Calculated properties

Calculations on ordered MgS0.2Se0.8 (R3m) with r2SCAN yield an average electron effective mass of 0.23 m₀. With HSE06, we obtain for KTaN2 (I-42d) a calculated bandgap energy of 3.7 eV. Measurements on KTaN2 (Pbca) find a band gap of 2.5 eV (powder, diffuse reflectance). With PBEsol, we obtain for HfNb3Ti2N6 (P3m1) a lowest optical phonon frequency at Γ (imaginary shown as negative) of 73.80 cm-1, a phonon-limited basal-plane resistivity at 300 K of 56.62 μΩ-cm, a phonon-limited electrical resistivity ρc at 300 K of 74.76 μΩ-cm, a λe-ph of 0.451 and an electron mean free path (EMFP) at 300 K of 4.206 nm. Calculations on Ga2AlB2N5 (Imm2) (at 6 GPa) with r2SCAN+rVV10 yield an a-axis lattice constant of 2.862 Å, a b lattice parameter of 14.33 Å, a c-axis length of 4.173 Å, a density of 5.006 g cm⁻³, an average distance from each atom to its closest neighbor of 1.678 Å and a minimum distance from Al to its nearest neighbors of 1.858 Å.